Formula & Symmetry & System & Theory & Remark & Result & experimental value \\
\hline
VO (vanadium monoxide) & No. 129 & - & HSE06 hybrid DFT & without LO-TO splitting & highest zone-center phonon frequency 522 cm-1 & - \\
Rb2Li2ThO4 & C2/m & - & r2SCAN meta-GGA & - & calculated band gap 3.3 eV & - \\
KAlSeTe & I212121 & - & SOGGA & - & mean electronic relative permittivity 5.200; long-wavelength refractive index (mean over directions) 2.280 & - \\
AlNb$_{2}$W$_{3}$ & No. 10 & - & SG4 & - & volume 16 Å³/atom & - \\
CaCd$_{7}$O$_{8}$ & No. 156 & - & GGA-PBEsol & - & volume 16 Å³/atom & - \\
CaCo3B & Pm-3m & - & r2SCAN meta-GGA & doubtful: the cell's symmetry or starting geometry may have kept it from a lower structure & formation energy 0.1 eV/atom & - \\
PdTeO3 & P21/m & +1% biaxial strain in the (001) plane, other dimensions held & HSE06 hybrid DFT & - & calculated band gap 2.1 eV & - \\
Rh7Ga & Fm-3m & - & r2SCAN meta-GGA & - & lattice constant a 7.598 Å; density 11.96 g/cm³; mean distance to the nearest neighbour 2.686 Å & - \\
Cu2InGa & P4/mmm & - & DFT-LDA & doubtful: it includes the strain energy of another functional's geometry & formation energy 0.1 eV/atom & - \\
ordered ZrSe$_{1.5}$Te$_{0.5}$ & No. 156 & - & rVV10 & - & density of states within about 0.2 eV of the Fermi level 0.220 states/eV per atom; shear modulus (Hill average) 20.40 GPa; Young's modulus (Hill average) 50.77 GPa; elastic constant C11 89.91 GPa; elastic constant C12 20.54 GPa; elastic constant C13 13.06 GPa & - \\
delafossite O$_{2}$PdRh & - & -1% uniaxial strain along [11-20] & HSE06 hybrid DFT & without LO-TO splitting & highest zone-center phonon frequency 711 cm-1 & unstrained O2PdRh (delafossite, R-3m): highest zone-centre phonon 664 cm⁻¹ (A1g, highest of Raman-active modes only, Raman scattering) \\
Ge$_{3}$S$_{2}$Se$_{4}$ & No. 156 & - & rVV10 & - & elastic constant C33 34.44 GPa; elastic constant C44 8.09 GPa; Poisson's ratio (Hill average) 0.310 & - \\
Cu$_{2}$GeSTe$_{3}$Zn & No. 8 & +3.6% uniaxial strain along [010], other dimensions held & HSE06 hybrid DFT & - & calculated band gap 0.5 eV & - \\
In3BP4 & P-4m2 & - & MACE-MPA-0 (machine-learned potential) & - & formation energy 0.0 eV/atom & - \\
WMoSi2C4 & P3m1 & +2% uniaxial strain along [0001], other dimensions held & WC & - & density of states within about 0.2 eV of the Fermi level 0.418 states/eV per atom & - \\
B2AsSb & R3m & on the lattice of B2PSb & DFT-LDA & - & calculated band gap 0.5 eV & - \\
O$_{2}$RbSc & No. 194 & at 4.5 GPa & PET-OMAD-S (machine-learned potential) & - & lowest optical phonon at the zone centre (negative if imaginary) 75.02 cm⁻¹ & - \\
Mg$_{4}$ScSr & No. 216 & +2.4% uniaxial strain along [110], other dimensions held & AM05 & - & calculated band gap 0.0 eV & - \\
V2Sn & I4/mmm & at 6 GPa & HSE06 hybrid DFT & - & density of states within about 0.2 eV of the Fermi level 0.451 states/eV per atom; mean Fermi velocity 4.465 10⁵ m/s & - \\
BaZrO3 & Imma & - & HSE06 hybrid DFT & - & volume 15 Å³/atom & BaZrO3 (Pm-3m): volume 14.73 Å³/atom (diffraction) \\
Ti2AlC & R3m & - & SevenNet-0 (machine-learned potential) & without LO-TO splitting & highest zone-center phonon frequency 539 cm-1 & - \\
GaGeRu$_{4}$Zn$_{2}$ & No. 123 & - & GGA-PBEsol & - & elastic constant C33 308.8 GPa; elastic constant C44 131.1 GPa; Poisson's ratio (Hill average) 0.312; longitudinal speed of sound in a polycrystal 5.799 km/s; transverse speed of sound in a polycrystal 3.032 km/s; elastic Debye temperature 426.8 K & - \\
BaGaSnZn$_{2}$ & No. 42 & - & r2SCAN+D3(BJ) & - & calculated band gap 0.0 eV & - \\
CuMgPd$_{2}$ & No. 225 & - & GGA-PBEsol & - & phonon-limited resistivity at 300 K 3 μΩ cm & - \\
O$_{6}$Ti$_{2}$Zr & No. 8 & at 10 GPa & GGA-PBEsol & - & volume 11 Å³/atom & - \\
As$_{2}$Ba$_{2}$Sr & No. 164 & - & HSE06 hybrid DFT & - & formation energy -1.2 eV/atom & - \\
ordered AlP$_{0.8}$Sb$_{0.2}$ & No. 44 & on the lattice of Ga5P4Sb & GFN1-xTB (tight binding) & - & lowest optical phonon at the zone centre (negative if imaginary) 53.95 cm⁻¹ & - \\
CoNiSi$_{2}$ & No. 99 & on the lattice of PtNiSi2 & AM05 & - & net magnetic moment 0.0 μB/atom & - \\
Br$_{3}$ClGeK$_{2}$ & No. 71 & - & MACE-MPA-0 (machine-learned potential) & - & formation energy -1.4 eV/atom & - \\
GaRuV & No. 107 & - & MACE-MPA-0 (machine-learned potential) & - & volume 14 Å³/atom & - \\
SrO$_{2}$ (strontium peroxide) & No. 63 & -1% biaxial strain in the (001) plane & r2SCAN+D3(BJ) & - & static dielectric constant 6 & - \\
HgLiN & No. 160 & - & PET-OMat-S (machine-learned potential) & - & volume 16 Å³/atom & - \\